DFT results

hexagonal gallium monosulfide; r²SCAN+D4; theoretical band gap Eg: 1.8 eV; vs experiment: band gap = 2.59 eV (beta polytype, hexagonal, 77 K)